| formula | symmetry | system | functional | result | expt. |
|---|---|---|---|---|---|
| Hf2BiKO6 | Amm2, no. 38 | +2.4% biaxial strain in the (001) plane | DFT-PBE | unit-cell parameter a 8.502 Å; unit-cell parameter b 5.952 Å; c lattice constant 5.854 Å; mass per unit volume 7.860 g/cm3; mean distance to the closest neighbouring atom 2.160 Å; minimum first-shell coordination distance d_min of Bi 2.160 Å | - |
| AsSbSTe2 | R3m, no. 160 | at 1 GPa | PBE+D3(BJ) | unit-cell parameter a 3.995 Å; c lattice constant 28.08 Å; mass per unit volume 6.212 g/cm3; mean distance to the closest neighbouring atom 2.818 Å; minimum first-shell coordination distance d_min of Sb 2.834 Å; longest Sb–X distance (X = first-shell neighbor) 2.947 Å | - |
| NiPdSi2 | P4mm, no. 99 | at 4.5 GPa | DFT-PBEsol | unit-cell parameter a 3.190 Å; c lattice constant 4.872 Å; mass per unit volume 7.411 g/cm3; mean distance to the closest neighbouring atom 2.348 Å; minimum first-shell coordination distance d_min of Ni 2.297 Å; longest Ni–X distance (X = first-shell neighbor) 2.756 Å | - |
| 2H-MoTe2 | - | +1.5% biaxial strain in the (0001) plane | rev-vdW-DF2 | unit-cell parameter a 3.587 Å; c lattice constant 13.95 Å; mass per unit volume 7.501 g/cm3; mean distance to the closest neighbouring atom 2.742 Å; minimum first-shell coordination distance d_min of Mo 2.742 Å; longest Mo–X distance (X = first-shell neighbor) 2.742 Å | unstrained MoTe2 (2H, P63/mmc): a = 3.519, c = 13.964 Å (slightly Te-deficient, MoTe2-x with x 0.01 to 0.1); unstrained MoTe2 (P63/mmc): density 7.7 g/cm³ |
| PrN | Fm-3m, no. 225 | - | DFT-PBEsol | unit-cell parameter a 4.975 Å; mass per unit volume 8.355 g/cm3; mean distance to the closest neighbouring atom 2.488 Å; minimum first-shell coordination distance d_min of Pr 2.488 Å; longest Pr–X distance (X = first-shell neighbor) 2.488 Å | a = 5.16 Å (NaCl type, 298 K), density 7.46 g/cm³ (rock salt) |
| AuAg2In | Fm-3m | at 12 GPa | DFT-PBE | unit-cell parameter a 6.505 Å; mass per unit volume 12.73 g/cm3; mean distance to the closest neighbouring atom 2.817 Å; minimum first-shell coordination distance d_min of Ag 2.817 Å; longest Ag–X distance (X = first-shell neighbor) 2.817 Å; volume change -9.592 % | - |
| BAlSbAs | Pm, no. 6 | Pm order with 50% unlike pairs | DFT-PBEsol | unit-cell parameter a 6.519 Å; unit-cell parameter b 3.806 Å; c lattice constant 6.607 Å; mass per unit volume 4.750 g/cm3; mean distance to the closest neighbouring atom 2.250 Å | - |
| Ga4TeSeS2 | P3m1, no. 156 | +1.5% biaxial strain in the (0001) plane | rVV10 | unit-cell parameter a 3.899 Å; c lattice constant 15.73 Å; mass per unit volume 4.407 g/cm3; mean distance to the closest neighbouring atom 2.493 Å; minimum first-shell coordination distance d_min of S 2.448 Å; longest S–X distance (X = first-shell neighbor) 2.452 Å | - |
| GeCSi2O8 | P3, no. 143 | at 5 GPa | DFT-PBE | unit-cell parameter a 4.666 Å; c lattice constant 8.358 Å; mass per unit volume 2.833 g/cm3; mean distance to the closest neighbouring atom 1.522 Å; minimum first-shell coordination distance d_min of Si 1.596 Å; longest Si–X distance (X = first-shell neighbor) 1.618 Å | - |
| InLiO2 | P-6m2, no. 187 | at 4 GPa, started as P-6m2 | DFT-PBE | unit-cell parameter a 3.682 Å; c lattice constant 4.198 Å; mass per unit volume 5.181 g/cm3; mean distance to the closest neighbouring atom 2.099 Å; smallest separation between any indium atom and another atom 2.099 Å | - |
| Hf2Ti3N5 | C2/m | -2.4% biaxial strain in the (001) plane | DFT-PBEsol | unit-cell parameter a 9.910 Å; unit-cell parameter b 2.999 Å; c lattice constant 7.598 Å; mass per unit volume 9.601 g/cm3; mean distance to the closest neighbouring atom 2.106 Å; minimum first-shell coordination distance d_min of Ti 2.074 Å | - |
| Mo4SSe7 | Cm, no. 8 | - | PBE+D3(BJ) | unit-cell parameter a 25.95 Å; unit-cell parameter b 3.261 Å; c lattice constant 5.647 Å; mass per unit volume 6.897 g/cm3; mean distance to the closest neighbouring atom 2.495 Å; interaxial angle β in the conventional cell 102.6 deg | - |
| SnFe3 | P63/mmc, no. 194 | spins ferromagnetic | DFT-PBEsol | unit-cell parameter a 5.353 Å; c lattice constant 4.253 Å; mass per unit volume 9.007 g/cm3; mean distance to the closest neighbouring atom 2.498 Å | SnFe3 (P63/mmc): a = 5.462, c = 4.349 Å (powder XRD) |
| TaCu3As2I2 | Cmm2, no. 35 | -0.75% biaxial strain in the (010) plane | DFT-PBEsol | unit-cell parameter a 8.010 Å; unit-cell parameter b 8.202 Å; c lattice constant 5.756 Å; mass per unit volume 6.808 g/cm3; mean distance to the closest neighbouring atom 2.442 Å; minimum first-shell coordination distance d_min of Cu 2.370 Å | - |
| WTiTe8 | P422, no. 89 | -2.4% biaxial strain in the (001) plane | DFT-PBEsol | unit-cell parameter a 6.273 Å; c lattice constant 6.810 Å; mass per unit volume 7.762 g/cm3; mean distance to the closest neighbouring atom 2.805 Å; minimum first-shell coordination distance d_min of W 2.801 Å; longest W–X distance (X = first-shell neighbor) 2.801 Å | - |
| Mo2N | I41/amd, no. 141 | - | DFT-PBE | unit-cell parameter a 4.252 Å; c lattice constant 8.016 Å; mass per unit volume 9.436 g/cm3; mean distance to the closest neighbouring atom 2.092 Å; minimum first-shell coordination distance d_min of Mo 2.092 Å; longest Mo–X distance (X = first-shell neighbor) 2.128 Å | a = 4.2, c = 8 Å (diffraction), density 9.3 g/cm³ (β, tetragonal) |
| IrTi5Hf2Si8 | Pm, no. 6 | +3.6% biaxial strain in the (010) plane | DFT-r2SCAN | unit-cell parameter a 6.693 Å; unit-cell parameter b 3.624 Å; c lattice constant 10.40 Å; mass per unit volume 6.673 g/cm3; mean distance to the closest neighbouring atom 2.514 Å; minimum first-shell coordination distance d_min of Si 2.386 Å | - |
| BiNa | P4/mmm, no. 123 | - | DFT-PBE | unit-cell parameter a 3.443 Å; c lattice constant 4.911 Å; mass per unit volume 6.617 g/cm3; mean distance to the closest neighbouring atom 3.443 Å | a = 4.9 Å (L1_0, face-centred tetragonal cell), density 6.65 g/cm³ (X-ray) |
| MgZn4S3Se2 | R3m | - | DFT-PBEsol | unit-cell parameter a 3.904 Å; c lattice constant 48.07 Å; mass per unit volume 4.239 g/cm3; mean distance to the closest neighbouring atom 2.355 Å | - |
| AgW4 | Fmmm, no. 69 | -1.2% biaxial strain in the (001) plane | DFT-PBE | unit-cell parameter a 3.142 Å; unit-cell parameter b 4.420 Å; c lattice constant 23.33 Å; mass per unit volume 17.29 g/cm3; mean distance to the closest neighbouring atom 2.711 Å; minimum first-shell coordination distance d_min of Ag 2.711 Å | - |
| Ga2Ag2SeS3 | P1, no. 1 | +1.2% biaxial strain in the (001) plane | DFT-PBEsol | unit-cell parameter a 6.820 Å; unit-cell parameter b 6.882 Å; c lattice constant 7.858 Å; mass per unit volume 4.993 g/cm3; mean distance to the closest neighbouring atom 2.342 Å; minimum first-shell coordination distance d_min of Ga 2.176 Å | - |
| B2 RuSc | - | +2% biaxial strain in the (111) plane | DFT-PBEsol | unit-cell parameter a 3.191 Å; mass per unit volume 7.474 g/cm3; mean distance to the closest neighbouring atom 2.689 Å; minimum first-shell coordination distance d_min of Sc 2.689 Å; longest Sc–X distance (X = first-shell neighbor) 2.787 Å; strain perpendicular to the (111) plane -2.018 % | unstrained RuSc (B2, Pm-3m): density 7.4 g/cm³; unstrained RuSc (Pm-3m): a = 3.203 Å (experimental lattice constant quoted from earlier work) |
| alpha-cristobalite SiO2 | P41212, no. 92 | +1% uniaxial strain along [110] | DFT-PBE | unit-cell parameter a 5.116 Å; c lattice constant 7.122 Å; mass per unit volume 2.141 g/cm3; mean distance to the closest neighbouring atom 1.625 Å; minimum first-shell coordination distance d_min of O 1.625 Å; longest O–X distance (X = first-shell neighbor) 1.625 Å | unstrained SiO2 (cristobalite, P41212): density 2.3 g/cm³ (listed as specific gravity); unstrained SiO2 (α cristobalite, P41212): a = 4.97, c = 6.92 Å |
| cuprite Cu2O | - | - | DFT-r2SCAN | unit-cell parameter a 4.258 Å; mass per unit volume 6.157 g/cm3; mean distance to the closest neighbouring atom 1.844 Å; minimum first-shell coordination distance d_min of Cu 1.844 Å; longest Cu–X distance (X = first-shell neighbor) 1.844 Å | a = 4.27 Å (cuprite, 299 K), density 6.1 g/cm³ (cuprite, specific gravity) |
| WSnSeTe3 | P3m1, no. 156 | - | rev-vdW-DF2 | unit-cell parameter a 3.607 Å; c lattice constant 14.50 Å; mass per unit volume 7.764 g/cm3; mean distance to the closest neighbouring atom 2.822 Å; minimum first-shell coordination distance d_min of Sn 2.700 Å; longest Sn–X distance (X = first-shell neighbor) 2.700 Å | - |
| BiTlS2 | R-3m, no. 166 | at 1.5 GPa | DFT-r2SCAN | unit-cell parameter a 4.084 Å; c lattice constant 21.99 Å; mass per unit volume 7.487 g/cm3; mean distance to the closest neighbouring atom 2.912 Å; minimum first-shell coordination distance d_min of S 2.831 Å; longest S–X distance (X = first-shell neighbor) 3.157 Å | BiTlS2 (rhombohedral, R-3m) at ambient pressure: a = 4.15 Å (hexagonal axes) |
| RuAsP | Pmn21, no. 31 | - | DFT-PBEsol | unit-cell parameter a 2.913 Å; unit-cell parameter b 6.030 Å; c lattice constant 5.265 Å; mass per unit volume 7.433 g/cm3; mean distance to the closest neighbouring atom 2.335 Å | RuAsP (loellingite, Pnnm): density 7.41 g/cm³ (298 K) |
| Fe5La3SiO14 | P3, no. 143 | - | PBE+U | unit-cell parameter a 8.253 Å; c lattice constant 5.199 Å | - |
| LiCaGaAs2 | P3m1 | - | DFT-PBEsol | unit-cell parameter a 4.158 Å; c lattice constant 6.948 Å; mass per unit volume 4.256 g/cm3; mean distance to the closest neighbouring atom 2.564 Å; minimum first-shell coordination distance d_min of Ca 2.874 Å; longest Ca–X distance (X = first-shell neighbor) 3.340 Å | - |
| Ga2InB2P5 | I-4m2, no. 119 | -1% biaxial strain in the (001) plane | DFT-PBEsol | unit-cell parameter a 3.542 Å; c lattice constant 27.04 Å; mass per unit volume 4.218 g/cm3; mean distance to the closest neighbouring atom 2.169 Å; minimum first-shell coordination distance d_min of P 2.055 Å; longest P–X distance (X = first-shell neighbor) 2.305 Å | - |
| lonsdaleite Si | - | -2.25% biaxial strain in the (0001) plane | DFT-PBEsol | unit-cell parameter a 3.740 Å; c lattice constant 6.383 Å; mass per unit volume 2.413 g/cm3; mean distance to the closest neighbouring atom 2.315 Å; minimum first-shell coordination distance d_min of Si 2.315 Å; longest Si–X distance (X = first-shell neighbor) 2.358 Å | unstrained Si (Si(IV), hexagonal hP4, P63/mmc): a = 3.8, c = 6.28 Å (293 K, metastable phase); unstrained Si (diamond type, Fd-3m): density 2.33 g/cm³ |
| Sn2Si6C7Ge | P3m1, no. 156 | - | DFT-PBEsol | unit-cell parameter a 3.257 Å; c lattice constant 22.13 Å; mass per unit volume 4.595 g/cm3; mean distance to the closest neighbouring atom 1.948 Å | - |